Na₃LaCl₆ (space group R-3)
functional: r2SCAN+rVV10
volume: 27.6 Å³/atom

Mg2HgZn2Se5 (space group R3m)
functional: r²SCAN
volume: 25.4 Å³/atom

Be₄Zn₃CdS₂Te₆ (space group Fmm2)
functional: HSE06
volume: 23.9 Å³/atom

Mg₂RuIn (space group Cmcm)
functional: PET-OMat-S (machine-learned potential)
volume: 19.7 Å³/atom

Ti3Ag3Au (space group Cmcm)
functional: PBEsol
volume: 16.4 Å³/atom

Sr₄MgLa (space group Amm2)
functional: PBEsol
volume: 42.5 Å³/atom

IrSn (space group Cmcm)
functional: MACE-MPA-0 (machine-learned potential)
volume: 20.0 Å³/atom
experiment: IrSn (P63/mmc): volume = 19.05 Å³/atom (diffraction)

SrZn₂AlGe (space group C2)
functional: r²SCAN
volume: 20.1 Å³/atom

NbSnS4 (space group C2/m)
functional: r2SCAN+D3(BJ)
volume: 21.7 Å³/atom

Fe4Se3S3 (space group R32)
functional: r²SCAN
remark: doubtful
volume: 17.0 Å³/atom

SrCu₃ (space group R-3m)
functional: r²SCAN
volume: 19.8 Å³/atom

Sc7TiMo2Al6 (space group C2)
functional: PBEsol
volume: 18.2 Å³/atom

Ni₂PTe₂ (space group P6₃/mmc)
functional: rVV10
volume: 20.2 Å³/atom

NaAg2Tl3S6 (space group C2/m)
functional: r2SCAN-L
volume: 21.5 Å³/atom

MnGaGe (space group I4/mmm)
functional: r²SCAN
volume: 15.8 Å³/atom

Lu₄AlGa₃C₄ (space group Cm)
functional: PET-MAD-S 1.6 (machine-learned potential)
volume: 14.9 Å³/atom

MgBeSn₂As₄ (space group I-4)
functional: r²SCAN
volume: 24.8 Å³/atom

ScInZnSe3 (space group P21/m)
functional: r²SCAN
volume: 25.9 Å³/atom

YAlSi (space group I4₁md)
functional: PBEsol
volume: 19.8 Å³/atom
experiment: YAlSi (Cmcm): volume = 19.57 Å³/atom (diffraction)

AgSnCl₃ (space group R-3)
functional: PBEsol
volume: 26.2 Å³/atom

Nb₂Al₃Pt₃ (space group Pmmn)
functional: r2SCAN+D3(BJ)
volume: 15.4 Å³/atom

PdInF₆ (space group C2/m)
functional: rev-vdW-DF2
volume: 14.2 Å³/atom

Pd₂Pt₂Ni₄Si₃Ge (space group Pm)
functional: PBEsol
volume: 12.7 Å³/atom

ordered Sn₀.₅Ge₀.₅Te (space group Fdd2)
functional: r²SCAN
volume: 30.7 Å³/atom